## W2MoGeSi5 [Fmm2, no. 42], (0 1 0) face, d_slab = 6.8 Å
DFT-LDA results
theoretical bandgap: 0.00 eV

## Pd3Au [Fm-3m, no. 225]
MS2 results
remark: doubtful
DOS within ~0.4 eV of EF: 0.969 states/eV per atom

## MnFeNi6 [Fm-3m, no. 225], Ti_{Mn}, site fraction 1/4
GGA-PBEsol results
cell parameter a: 7.009 Å
average distance from the impurity site to the 12 nearest atoms: 2.489 Å
ΔV_atom/V_atom: 0.513 %

## BaFe2Al9 [P6/mmm, no. 191], Ni_{Fe}, site fraction 1/4
LAK results
remark: doubtful: it includes the strain energy of another functional's geometry
substitution energy: -1.82 eV

## BaSnS2, (010)-oriented slab, approximately 12 Å thick, with Ca on the outermost Ba sites
GGA-PBE results
EA: 2.71 eV

## ordered MgZnSi0.5Ge0.5S4 [C2/m, no. 12], V_{S}[0] (next to 1 Mg, 1 Si and 2 Zn), relative to the pure elements, supercell of 28 atoms
r2SCAN+SOC results
remark: doubtful: it includes the strain energy of another functional's geometry
defect formation enthalpy ΔHf: 1.60 eV

## ThSiS [I4/mmm, no. 139]
rev-vdW-DF2 results
remark: doubtful
DOS within ~0.4 eV of EF: 0.204 states/eV per atom

## LiAsSe2 [C2/m, no. 12], (1 1 0) face, d_slab = 10.9 Å
HSE06+D3(BJ) results
theoretical bandgap: 0.94 eV
measured: bulk LiAsSe2 (Cc): band gap 1.11 eV (powder)